{"compound": "Ta₂W₂SSe₇", "space_group": "P3m1, trigonal", "method": "GGA-PBE", "DOS within ~0.4 eV of EF [states/eV per atom]": 0.350}
{"compound": "B2 rubidium iodide", "system": "+2% biaxial strain in the (001) plane", "measured": "unstrained RbI (rocksalt, Fm-3m): band gap 6.1 eV", "method": "r²SCAN", "calculated smallest direct gap [eV]": 4.180}
{"compound": "BiGaN2", "space_group": "R-3m", "method": "revPBE", "formation energy per atom [eV atom⁻¹]": 0.56}
{"compound": "zinc-blende GaP", "space_group": "F-43m", "measured": "volume 20.24 Å³/atom (diffraction)", "method": "PBE+D3(BJ)", "volume per atom [Å³/atom]": 20.2}
{"compound": "BiAlSe3", "space_group": "R3c", "method": "MACE-MPA-0 (machine-learned potential)", "Voigt–Reuss–Hill shear modulus [GPa]": 13.06, "modulus of elasticity (Hill average) [GPa]": 35.73, "c11 [GPa]": 72.94, "c12 [GPa]": 48.31, "c13 [GPa]": 27.96, "c33 [GPa]": 59.32}
{"compound": "Ag3Zn3Si2", "space_group": "Pmm2", "method": "r²SCAN", "volume per atom [Å³/atom]": 15.8}
{"compound": "α-Ti", "space_group": "P63/mmc", "measured": "bulk modulus 108.4 GPa (α (hcp), 293 K)", "method": "r²SCAN", "K0 [GPa]": 118}
{"compound": "Ag₆AsPS₆", "space_group": "R3, rhombohedral", "method": "GGA-PBEsol", "volume per atom [Å³/atom]": 20.3}
{"compound": "NiV₂", "space_group": "Fm-3m, cubic", "method": "PET-OMat-S (machine-learned potential)", "formation energy per atom [eV atom⁻¹]": 0.45}
{"compound": "LuSH", "space_group": "P4/nmm, tetragonal", "method": "r²SCAN+rVV10", "harmonic average of the effective mass of holes over crystal directions [m0]": 0.723, "Voigt–Reuss–Hill shear modulus [GPa]": 67.07, "modulus of elasticity (Hill average) [GPa]": 164.9, "c11 [GPa]": 195.8, "c12 [GPa]": 71.54}
{"compound": "Th₂BiN₂", "space_group": "I4/mmm, tetragonal", "method": "PET-OMat-S (machine-learned potential)", "lowest Γ-point phonon frequency excluding acoustic modes (imaginary reported as negative) [cm^-1]": 54.36}
{"compound": "SiO₂ (silicon dioxide)", "space_group": "Fd-3m, cubic", "measured": "SiO2 (amorphous): electron mass 0.5 m_e (film, tunnelling effective mass, thermally grown thin oxide, Fowler-Nordheim tunnelling)", "method": "rev-vdW-DF2", "electron effective mass m* [m0]": 1.09}